Simulation summary

According to HSE06@PBE, perovskite BaZrS3 (-3% biaxial strain parallel to (010)) has a calculated smallest valence-to-conduction band gap at the same k-point of 1.877 eV. When unstrained BaZrS3 (Pnma) is measured, the band gap is 1.88 eV (powder, diffuse reflectance).